Simulation summary

Formula; Symmetry; Case; Functional; Result; measured
TlCsF3; Fm-3m; under biaxial strain of +2% in the (001) plane; HSE06@PBE; calculated VBM–CBM gap 2.85 eV; -
Ca3PSb; Pmm2; under biaxial strain of -1.5% in the (010) plane; r2SCAN+D3(BJ); "strain energy per atom 2.981 meV atom⁻¹; average of the two in-plane principal stresses (tension taken as positive) -0.837 GPa"; -
TiVC2; P-6m2; -; MACE-MPA-0 (machine-learned potential); ΔH_f -0.64 eV atom⁻¹; -
PbBiBa2S6; C2/m; -; r²SCAN; volume per atom 28.0 Å³/atom; -
MoHfS2Te2; P3m1; under biaxial strain of +0.8% in the (0001) plane; rev-vdW-DF2; out-of-plane strain normal to (0001) -0.639 %; -
scandium niobate (ScNbO4); P-4m2; -; GGA-PBEsol; calculated smallest valence-to-conduction band gap at the same k-point 2.121 eV; ScNbO4 (monoclinic wolframite-type, P2/c): band gap = 4.8 eV (powder, UV-vis diffuse reflectance)
NbZrHf2N4; P2/m; -; GGA-PBE; density of electronic states g(E) within roughly 0.2 eV on either side of the Fermi level 0.368 states/eV per atom; -
zincblende gallium phosphide; -; -; r²SCAN; "directionally averaged hole effective mass (harmonic mean) 0.227 m_e; T_m 1752 K"; hole mass = 0.5 m_e (zincblende, 300 K), melting point = 1467 °C, or 1740 K (sphalerite, under 35 atm vapor pressure)
SnGe7S2Se6; Pm; under biaxial strain of -0.8% in the (001) plane; rev-vdW-DF2; "directionally averaged hole effective mass (harmonic mean) 0.467 m_e; strain energy per atom 1.021 meV atom⁻¹; average of the two in-plane principal stresses (tension taken as positive) -0.790 GPa"; -
NbIr2RuO8; Cmm2; under biaxial strain of -0.5% in the (001) plane; GGA-PBEsol; volume per atom 10.8 Å³/atom; -
TaMoS2Se2; P-6m2; +1.2% biaxial strain in the (0001) plane; PBE+D3(BJ); lowest zone-center optical phonon frequency (negative if imaginary) 24.05 cm-1; -
Hf2SnPbO6; P4/mmm; at p = 3 GPa; HSE06@PBE; calculated smallest valence-to-conduction band gap at the same k-point 3.053 eV; -